First-principles data

Compound; Symmetry; Case; Theory; Remark; Result; experiment
Ga2Al4O9; C2/m, monoclinic; -; r2SCAN meta-GGA; -; net moment 0.00 μB/atom; -
SrGa4O7; C2/c, monoclinic; interstitial S (S_i); r2SCAN meta-GGA; -; "binding energy of one added S atom -2.04 eV; volume that one added S atom takes up 7.0 Å³; change of the cell's net moment with one S atom added 0.00 μB"; -
lithium orthovanadate (Li3VO4); Pmn21, orthorhombic; -; r2SCAN meta-GGA; -; "shear modulus 36 GPa; Young's modulus 93 GPa"; -
Ag2ZnSnTeS3; Cm, monoclinic; -; r²SCAN+rVV10; -; volume 24.4 Å³/atom; -
Cu2InAlSe2S2(10-1) slab; P1, triclinic; -; r²SCAN+rVV10; -; surface energy 0.65 J/m2; -
Co4Ga3Ge(110) slab; P4/mmm, tetragonal; -; r2SCAN meta-GGA; -; work function 4.76 eV; -
niobium arsenide (NbAs); Fm-3m, cubic; spin-unpolarized; r2SCAN meta-GGA; -; volume 18.2 Å³/atom; NbAs (I41md): volume 17.39 Å³/atom (diffraction)
SrMgFe2Ti2(PO4)6(11-26) slab; R3, rhombohedral; -; r²SCAN+U; perhaps lowered by a distortion; surface energy 0.74 J/m2; -